CN$_{2}$Ti$_{3}$ [C2/m, no. 12] by r²SCAN => volume 9.7 Å³ per atom
Ge$_{2}$STe [Pm, no. 6] by PBEsol => lattice constant a 4.176 Å, lattice constant b 3.964 Å, lattice constant c 5.820 Å
GaMnNi$_{2}$ [I4/mmm, no. 139], (100) facet, 3.8 Å film by PBE => mean distance to the nearest neighbour 2.443 Å, distance between the film's outermost nuclei 2.299 Å, shortest distance between two atoms 2.440 Å
GeTe (germanium monotelluride) [Ibam, no. 72] by rev-vdW-DF2 => volume 35.8 Å³ per atom [experiment: GeTe (Fm-3m): volume = 27.27 Å³/atom (diffraction)]